Simulation summary

Compound & Space group & Case & Method & Result & experimental value \\
\hline
Mg₄CsSb₃ & No. 123 & - & DFT (PBE) & mass per unit volume 3.76 g/cm³; signed distance to the hull of all other phases (positive above) -47 meV atom⁻¹; atomisation energy per atom 2.36 eV atom⁻¹ & - \\
Cs3Mg2F7 & I4/mmm & - & r2SCAN meta-GGA & enthalpy of formation -3.4 eV atom⁻¹ & - \\
ZrAsBr & No. 59 & - & r2SCAN+rVV10 & mass per unit volume 5.11 g/cm³; atomisation energy per atom 4.75 eV atom⁻¹ & - \\
RbBiV2O6 & P4/mmm & - & r2SCAN+U & largest atom-resolved magnetic moment 0.70 μB; magnetisation μ_0M 0.00 T; lowest energy among non-FM spin configurations, referenced to FM -23.5 meV per magnetic atom & - \\
OsCrMn₂O₆ & No. 146 & - & r2SCAN+U & largest atom-resolved magnetic moment 4.10 μB; magnetisation μ_0M 1.10 T; lowest energy among non-FM spin configurations, referenced to FM 7 meV per magnetic atom & - \\
Al₂SrO₄ & No. 5 & - & r2SCAN meta-GGA & calculated minimum direct band gap 4.63 eV & Al2SrO4 (P21): optical gap = 6.5 eV (onset of fundamental absorption in VUV spectra) \\
HgBrF & P4/nmm & - & r2SCAN+rVV10 & mass per unit volume 8.53 g/cm³; atomisation energy per atom 2.09 eV atom⁻¹ & - \\
LuBr₃ & No. 148 & - & an optimally tuned hybrid (PBE-based, with a spin-orbit correction) & offset of the lowest direct gap above the band gap, calculated with the optimally tuned hybrid 0.31 eV & - \\
TiNa₄S₄ & No. 137 & no spin & r2SCAN+rVV10 & atomic volume 22 A^3/atom & - \\
ReNbF₈ & No. 65 & - & r2SCAN meta-GGA & total magnetic moment per atom 0.0 μB/atom & - \\
Hf₅Sc₂O₁₃ & No. 1 & - & r2SCAN meta-GGA & shear modulus of elasticity 88 GPa; Young's modulus 232 GPa & - \\
CrGe₂O₆ & No. 136 & - & DFT (PBE) & largest atom-resolved magnetic moment 1.69 μB; magnetisation μ_0M 0.27 T; abs((N_↑ − N_↓)/(N_↑ + N_↓)) at E_F 100 %; lowest energy among non-FM spin configurations, referenced to FM 11 meV per magnetic atom & - \\
α-CdSO₄ & - & - & r2SCAN+rVV10 & mass per unit volume 4.82 g/cm³; signed distance to the hull of all other phases (positive above) -111 meV atom⁻¹; atomisation energy per atom 4.22 eV atom⁻¹ & density = 4.691 g/cm³ (given as specific gravity) \\
Cu₄KAsSe & No. 160 & - & DFT-LDA & mass per unit volume 6.32 g/cm³; density of states at the Fermi level 0.236 per eV per atom & - \\
NiAs-type CrSb & No. 194 & - & r2SCAN meta-GGA & total magnetic moment per atom 0.0 μB/atom & - \\
Cs₂PoF₆ & No. 225 & - & r2SCAN meta-GGA & atomic volume 23 A^3/atom & - \\